BaCuSF (space group Cmcm, orthorhombic); r²SCANh; theoretical band gap: 2.12 eV; vs observed: BaCuSF (P4/nmm): optical gap 3.2 eV (at about 300 K)